DFT results

Task: estimate the PBEsol result for WSiC2 [P63mc].
Answer: near-Fermi-level density of states (DOS, window half-width ≈ 0.2 eV) 0.364 states/eV per atom, Hill shear modulus 114.9 GPa, modulus of elasticity (Hill average) 296.5 GPa, second-order elastic constant C$_{11}$ 412.3 GPa, second-order elastic constant C$_{12}$ 153.9 GPa and second-order elastic constant C$_{13}$ 125.0 GPa

Measurements on SrO (Fm-3m) find a Young's modulus of 142.3 GPa (300 K, Hill average of single-crystal elastic constants). Measurements on SrO (rocksalt, Fm-3m) find a shear modulus of 59 GPa.
Task: estimate the r²SCAN result for SrO [P6$_{3}$/mmc].
Answer: Hill shear modulus 25.86 GPa, modulus of elasticity (Hill average) 69.61 GPa, second-order elastic constant C$_{11}$ 98.68 GPa, second-order elastic constant C$_{12}$ 79.39 GPa and second-order elastic constant C$_{13}$ 40.17 GPa

Q: What does PBEsol give for Na$_{2}$Pt$_{3}$Se$_{4}$ [Fmmm] (remark: without LO-TO splitting)?
A: The highest optical phonon frequency at Γ is 239 cm⁻¹.

Task: estimate the DD-r2SCANH result for WAlO4 [C2/m] (-1% biaxial strain in the (001) plane).
Answer: calculated smallest direct gap 2.890 eV

Q: What does PET-OMat-S (machine-learned potential) give for TiSi$_{2}$C$_{3}$ [P3m1]?
A: The E$_{f}$ is -0.13 eV per atom.

Q: What does PBEsol give for ordered Mg$_{0.25}$Cd$_{0.25}$Zn$_{0.5}$Se [R3m]?
A: The harmonic average of the effective mass of holes over crystal directions is 0.298 m_0, the Hill shear modulus is 19.71 GPa, the modulus of elasticity (Hill average) is 52.89 GPa, the second-order elastic constant C$_{11}$ is 83.06 GPa and the second-order elastic constant C$_{12}$ is 43.00 GPa.

Task: estimate the HSE06 result for CaSb2SnO6 [R3] (+2.25% shear strain between [1-100] and [0001]).
Answer: calculated smallest direct gap 4.372 eV

Q: What does vdW-DF2 give for TaRuAl [Cmcm]?
A: The calculated band gap is 0.00 eV.

Q: What does SevenNet-0 (machine-learned potential) give for SrPdP [P$\bar{6}$m2]?
A: The Hill shear modulus is 19.70 GPa, the modulus of elasticity (Hill average) is 54.21 GPa, the second-order elastic constant C$_{11}$ is 116.1 GPa, the second-order elastic constant C$_{12}$ is 76.66 GPa, the second-order elastic constant C$_{13}$ is 47.44 GPa and the second-order elastic constant C$_{33}$ is 94.89 GPa.

Q: What does PBEsol give for LaZn$_{3}$Si [P4mm]?
A: The calculated band gap is 0.00 eV.

Q: What does HSE06+D3(BJ) give for ordered Hf$_{0.5}$Ti$_{0.5}$Te$_{3}$ [Pm]?
A: The near-Fermi-level density of states (DOS, window half-width ≈ 0.4 eV) is 0.213 states/eV per atom, the max. Γ phonon freq. (computed cell) is 280.0 cm⁻¹ and the ΔE$_{mix}$ vs. P21/m HfTe$_{3}$ and P21/m TiTe$_{3}$ is 7.194 meV atom⁻¹.

Q: What does mTASK give for Au2InBS4 [I-4]?
A: The calculated smallest direct gap is 1.233 eV.

In experiments on V2O3 (monoclinic, antiferromagnetic insulator, C2/c), the band gap is 0.75 eV (single crystal, optical conductivity).
Task: estimate the HSEsol result for corundum-type V2O3 [R-3c] (remark: doubtful).
Answer: calculated band gap 0.77 eV

Q: What does r²SCAN give for AgAuAl$_{2}$O$_{4}$ [P$\bar{6}$m2] (under uniaxial strain of +2% in the [0001] direction)?
A: The lattice parameter along the a axis is 2.879 Å, the lattice parameter c is 12.49 Å, the mass density is 7.832 g cm⁻³, the mean nearest-neighbour (NN) spacing is 1.980 Å, the shortest bond length from Ag to its first coordination sphere is 2.151 Å and the longest center-to-vertex distance in the Ag coordination polyhedron is 2.151 Å.

Q: What does PET-MAD-S 1.6+D3(BJ) (machine-learned potential) give for Hf$_{2}$PtSe$_{2}$S$_{2}$Te$_{2}$ [Cm]?
A: The Hill shear modulus is 21.73 GPa, the modulus of elasticity (Hill average) is 54.02 GPa, the max. Γ phonon freq. (computed cell) is 346.6 cm⁻¹ and the Poisson's ratio (Hill) is 0.243.

Q: What does r²SCAN give for In3AlPSb3 [Amm2]?
A: The wavenumber of the lowest-lying optical phonon at the Brillouin zone centre (negative if imaginary) is 37.40 cm⁻¹.